Computed values

r2SCAN+rVV10 predicts that Th3BiSb3 (R3c) has an atomic volume of 30.4 Å3/atom.
r2SCAN+U gives O1 V1 (P6̄m2) an atomic volume of 9.8 Å3/atom. In the lab, O1 V1 (Fm-3m) shows a volume of 8.57 Å³/atom (diffraction).
r²SCAN gives C1 Fe7 Ta1 (Cmmm) an atomic volume of 12.0 Å3/atom.
r2SCAN+rVV10 predicts that Al1 As1 O6 Zn2 (Cmcm) has an atomic volume of 10.4 Å3/atom.
r²SCAN gives B4 In3 (C2/m) an atomic volume of 16.4 Å3/atom.
r2SCAN+rVV10 predicts that O5 Pd2 S1 (C2/m) has an atomic volume of 12.4 Å3/atom.
r2SCAN+rVV10 predicts that C2 Hf1 O5 (P1̄) (spin-unpolarized) has an atomic volume of 12.2 Å3/atom.
r²SCAN gives Li2ZnGe (F-43m) an atomic volume of 14.2 Å3/atom. Measurements on it find a volume of 14.28 Å³/atom (diffraction).
r²SCAN gives B33 ZrPt an atomic volume of 19.1 Å3/atom. Experiment gives ZrPt (Pm-3m) a volume of 18.13 Å³/atom (diffraction).
r2SCAN+rVV10 gives marcasite-type RuP2 (Pnnm) an atomic volume of 14.5 Å3/atom. When it is measured, the volume is 14.42 Å³/atom (diffraction).
r²SCAN gives Mg1 Np1 O6 Ru1 (P3̄1c) an atomic volume of 11.8 Å3/atom.
r²SCAN predicts that Re2 Si1 (Pnma) has an atomic volume of 13.8 Å3/atom.
r2SCAN+U gives Ag2 Ca1 O4 V1 (P1̄) an atomic volume of 16.5 Å3/atom.
r²SCAN gives Ir1 Os3 U2 (P6₃/mmc) an atomic volume of 17.8 Å3/atom.
r²SCAN gives O6 Os1 Pb2 Rh1 (C2/m) an atomic volume of 12.5 Å3/atom.
r²SCAN gives F4 Hg1 Zn1 (P2/c) an atomic volume of 13.1 Å3/atom.